Computed values

Task: estimate the DFT (PBEsol) result for Ti2ZnAl [P4/mmm, No. 123].
Answer: net magnetization 0.00 μB per atom

Q: What does DFT (PBEsol) give for the (01-14) surface of MgSi4C4O [P3m1] (remark: may be polar)?
A: The surface energy is 3.10 J/m^2.

Task: estimate the hybrid DFT (HSE06) result for Ag3InSb2S6 [R3, No. 146].
Answer: calculated band gap Eg 2.05 eV

Q: What does r2SCAN+rVV10 give for CsTh2I5 [Pbcm, No. 57]?
A: The V/N is 40.5 Å³ per atom.

Q: What does DFT (r2SCAN) give for BeWN2 [Pnnm]?
A: The shear modulus is 192 GPa and the modulus of elasticity is 469 GPa.

Task: estimate the DFT (r2SCAN) result for TlAgS [Pnma, No. 62].
Answer: net magnetization 0.00 μB per atom

Q: What does DFT (r2SCAN) give for Ga2HfSe2S2 [R3m, No. 160]?
A: The V/N is 24.7 Å³ per atom.

Task: estimate the r2SCAN+U result for Ca8PbCu7F32 [P1, No. 1] (remark: the magnetic order is undecided).
Answer: net magnetization 0.06 μB per atom

Task: estimate the hybrid DFT (HSE06) result for CaHfW2N6 [C2/c, No. 15].
Answer: net magnetization 0.00 μB per atom

Task: estimate the r2SCAN+rVV10 result for the (21-2) SnCl4 surface [P2_1/c, No. 14].
Answer: surface energy 0.11 J/m^2

Experiment gives CdAl2S4 (I-4) a band gap of 3.82 eV (single crystal, 295 K, transmittance and reflectance). Experiment gives CdAl2S4 (thiogallate, I-4) a density of 3.06 g/cm³.
Task: estimate the HSE06+D3 result for CdAl2S4 [Pnma, No. 62].
Answer: calculated Eg^dir 3.71 eV, mass per unit volume 3.25 g cm⁻³ and energy above the lowest-energy combination of other phases 68 meV per atom

Q: What does DFT (r2SCAN) give for the (101) La2Pd3Ge5 surface [Ibam, No. 72]?
A: The electron work function is 3.85 eV.

Task: estimate the r2SCAN+U result for Ca6Fe5Ge5O24 [I4_1/a, No. 88].
Answer: shear modulus 73 GPa and modulus of elasticity 185 GPa

Q: What does DFT (r2SCAN) give for Ta8Au3C4 [P-3m1, No. 164]?
A: The V/N is 14.6 Å³ per atom.

Task: estimate the DFT (r2SCAN) result for the (11-24) surface of ZrAuZn [P63/mmc].
Answer: electron work function 4.02 eV

Task: estimate the DD-RSH-CAM with spin-orbit coupling result for Na2LiAgO2 [Ibam, No. 72].
Answer: calculated band gap Eg 3.50 eV